Calculated properties

| Compound | Space group | System | Method | Remark | Result | experimental value |
|---|---|---|---|---|---|---|
| In₂YTe₂S₂ | Cm | - | HSE06 | - | energy of formation -0.92 eV per atom | - |
| Ag₂CaSiS₄ | I222 | - | HSE06 | - | density 3.974 g/cm³; mean distance to the nearest neighbour 2.323 Å; lattice constant a 6.809 Å; lattice constant b 7.121 Å; lattice constant c 7.104 Å; mean distance from S to its nearest neighbour 2.129 Å | - |
| Al₅PAs₃Sb | Imm2 | - | PBEsol | without LO-TO splitting | top optical phonon 413 cm⁻¹ | - |
| Ga₂In₂P₃As | Cmm2 | at the lattice parameters of In₂Ga₂P₃Sb | MS1 | - | calculated smallest direct gap 0.578 eV | - |
| α-B | R-3m | -1.2% biaxial strain in the (0001) plane | r2SCAN | - | volume 7.1 Å³ per atom | unstrained B (R-3m): volume = 7.32 Å³/atom (diffraction) |
| FeInB₂O₆ | R-3 | - | PBEsol | not the ground state | lowest optical phonon at the zone centre (negative if imaginary) 169.7 cm⁻¹ | - |
| ZnGeN₂ (zinc germanium nitride) | R-3m | - | LDA (VWN) | - | calculated smallest direct gap 0.963 eV | ZnGeN2 (beta-NaFeO2-type orthorhombic, Pna21): band gap = 3.4 eV (powder, UV-vis diffuse reflectance) |
| La2Ir3Ga | R-3m | - | HISS | - | density of states within about 0.2 eV of the Fermi level 0.283 states/eV per atom | - |
| vulcanite copper monotelluride | - | - | optB88-vdW | - | lowest optical phonon at the zone centre (negative if imaginary) 66.19 cm⁻¹ | - |
| ZrGeO₄ (zirconium germanate) | Cmmm | - | r2SCAN | - | longest distance from Zr to its first shell of neighbours 2.119 Å | - |
| GaRuMg | Pmmm | biaxially strained by +2.4% in the (100) plane | optB88-vdW | - | volume 18.8 Å³ per atom | - |
| Hf2V2CN3 | P4/mmm | - | r2SCAN+SOC | doubtful | largest spin moment on one atom 1.473 μB | - |
| AlTe (aluminum monotelluride) | R-3m | biaxially strained by -1.5% in the (0001) plane | evGW0@r2SCAN | - | calculated smallest direct gap 3.175 eV | - |
| Fe₃Zr₈Ge | P422 | - | r2SCAN+SOC | - | density of states within about 0.4 eV of the Fermi level 1.128 states/eV per atom; largest spin moment on one atom 2.282 μB; largest orbital moment on one atom, in size 0.051 μB | - |
| Pb₅SeTe₄ | C2/m | +3% (010) biaxial strain, out-of-plane dimension fixed | r2SCAN | - | energy relative to the unstrained cell 18.00 meV/atom; mean in-plane stress, positive in tension 2.654 GPa | - |
| Ag₂SrS₂ | P-3m1 | - | r2SCAN | - | mean electron mass 0.20 electron masses | - |
| IrRuCu2Al4 | P3m1 | - | PBEsol | - | density of states within about 0.2 eV of the Fermi level 0.457 states/eV per atom; shear modulus (Hill average) 48.35 GPa; Young's modulus (Hill average) 131.6 GPa; elastic constant C11 237.6 GPa; elastic constant C12 123.8 GPa; elastic constant C13 105.1 GPa | - |
| Al₃Ga₄As₇ | R3m | - | PET-OMAD-S (machine-learned potential) | - | lowest optical phonon at the zone centre (negative if imaginary) 33.95 cm⁻¹; mean lattice thermal conductivity at 300 K 24.86 W/(m K); lattice thermal conductivity across the c axis at 300 K 27.75 W/(m K); lattice thermal conductivity along the c axis at 300 K 19.08 W/(m K); mean lattice thermal conductivity at 300 K with a single isotope of each element 25.10 W/(m K) | - |
| 1:2 ordered perovskite barium calcium tantalate | - | - | LDA | doubtful: it includes the strain energy of another functional's geometry | energy of formation -3.47 eV per atom | - |
| ZnAuPd | Cm | biaxially strained by -1.5% in the (001) plane | PET-OMat-S (machine-learned potential) | without LO-TO splitting | top optical phonon 185 cm⁻¹ | - |
| Pb₅Se₄Te | R3m | - | LDA | doubtful: it includes the strain energy of another functional's geometry | energy of formation -0.31 eV per atom | - |
| W₃Ta | Immm | biaxially strained by +2% in the (001) plane | LDA | - | density of states within about 0.2 eV of the Fermi level 0.379 states/eV per atom; mean Fermi velocity 7.852 10⁵ m/s; energy relative to the unstrained cell 18.54 meV/atom; mean in-plane stress, positive in tension 9.187 GPa | - |
| SnCu₂BeTe₄ | I-4 | - | r2SCAN | - | lattice constant a 6.022 Å; lattice constant c 11.94 Å; density 5.869 g/cm³; mean distance to the nearest neighbour 2.538 Å; mean distance from Cu to its 4 nearest neighbours 2.579 Å | - |
| BiSr₂SbO₆ | R-3 | - | r2SCAN | - | energy of formation -2.22 eV per atom | - |